Computed values

CaNi4O8 in R-3m, (01-18) surface | r2SCAN+U (remark: may be polar) | specific surface energy: 0.94 J/m^2
rock-salt LiI(100) on hexagonal CdSe(10-10) | r2SCAN+rVV10 | W_sep: 0.335 J/m^2 | shortest interatomic distance across the interface: 2.52 Å | interface dipole: -0.620 eV
Fe2PbSc6 in Immm | r²SCAN | volume: 21.3 Å³ per atom
Cmcm NiB(010) on P42/mnm MnO2(100) | r2SCAN+rVV10 | shortest interatomic distance across the interface: 1.90 Å | interface dipole: -2.10 eV
thortveitite-type indium disilicate | r²SCAN | r²SCAN adhesion energy per unit area on silver (111): 0.65 J/m^2 | r2SCAN interface energy with Ag(111): 1.26 J/m^2 | wetting ratio Wad/2γ with Ag(111) (r²SCAN): 0.36
orthorhombic OsAs2(010) on rhombohedral Sb2TeSe2(0001) | r2SCAN+rVV10 | W_sep: 0.439 J/m^2 | shortest interatomic distance across the interface: 2.67 Å
Hf9W4B in P63/mmc | GGA-PBEsol | bulk modulus: 160 GPa
cubic CoSi(110) on cubic BaF2(110) | r2SCAN+rVV10 | shortest interatomic distance across the interface: 1.80 Å | interface dipole: 2.72 eV
Pm-3m LaPd3(111) on P63/mmc InSe(0001) | r2SCAN+rVV10 | shortest interatomic distance across the interface: 2.41 Å | interface dipole: -1.15 eV
L10 MnPt(001) on cubic InP(110) | r2SCAN+rVV10 (remark: this method failed a lab check: work of separation) | W_sep: 2.31 J/m^2
monoclinic NdS2(010) on cubic Ge(100), coincidence cell 2 | r2SCAN+rVV10 | W_sep: 1.11 J/m^2 | shortest interatomic distance across the interface: 2.21 Å | interface dipole: -0.778 eV
cubic SrTiO3 in Pm-3m | r²SCAN | modulus of rigidity (G): 122 GPa | E: 302 GPa [experiment: shear modulus = 115 GPa, Young's modulus = 285 GPa]
orthorhombic lanthanum indate in Pnma | r²SCAN | bulk modulus: 159 GPa
Fm-3m RbBr(110) on F-43m InP(110) | r2SCAN+rVV10 | W_sep: 0.263 J/m^2 | shortest interatomic distance across the interface: 2.77 Å | interface dipole: -1.46 eV
orthorhombic ScGe(001) on trigonal Te(10-10), coincidence cell 2 | r2SCAN+rVV10 | shortest interatomic distance across the interface: 2.54 Å | interface dipole: -1.12 eV
film of orthorhombic Te2SO7(110) on trigonal AgScSe2(10-12) | r2SCAN+rVV10 with HSE06 band edges | ΔEv (Te2SO7 relative to AgScSe2): -2.76 eV | ΔEc (Te2SO7 relative to AgScSe2): 0.710 eV